ZnC4H2O4·2H2O (P21/c): calculated and measured properties

### Volume
| source | value | notes |
|---|---|---|
| r²SCAN+rVV10 | 8.69 Å³/atom | calculated |
| lab | 9.06 Å³/atom | 298 K, diffraction |